Calculated properties

## Ag4TeSeS6 (P1)
hybrid DFT (HSE06) results
calculated band-gap energy: 2.49 eV

## Mo3N2 (R-3m)
hybrid DFT (HSE06) results
calculated band-gap energy: 0.00 eV

## AlPdSr2 (R3m), (11-20) surface plane, 17.4 Å slab
hybrid DFT (HSE06) results
calculated band-gap energy: 0.00 eV

## IrFe8 (I4/mmm), (100) surface plane, 8.5 Å slab
PBEsol+DMFT results
calculated band-gap energy: 0.00 eV

## Al4CuIr2 (R-3m), (10-11) surface plane, 10.8 Å slab
hybrid DFT (HSE06) results
calculated band-gap energy: 0.00 eV

## Sn3NiRu2Sc3, (10-10)-cut slab, around 13 Å in thickness, indices relative to the ordered structure's axes
HISS+SOC results
calculated band-gap energy: 0.00 eV

## CoCr2Ge (F-43m), (110) surface plane, 4.0 Å slab
PBEsol+DMFT results
calculated band-gap energy: 0.00 eV

## TiS2 (P6_3mc), ultrathin sheet, 2-layer stack
HSE06+D3 results
calculated band-gap energy: 0.67 eV
experiment: TiS2 (P-3m1): band gap 1.0 eV (film, 1 layer, ARPES)

## Sc4Pd2Ag, (0001) film, about 15 Å thick (on the ordered crystal's own axes), with Zr for the outermost Sc
DFT (r2SCAN) results
calculated band-gap energy: 0.00 eV

## Os2Mn8SiGe (C2/m)
DFT (r2SCAN) results
calculated band-gap energy: 0.00 eV

## NbWS2Se2 (C2/m), sheet, 1 layer
HSE06+D3(BJ) results
calculated band-gap energy: 0.00 eV

## VNb2Ge6 (C222)
WC results
calculated band-gap energy: 0.00 eV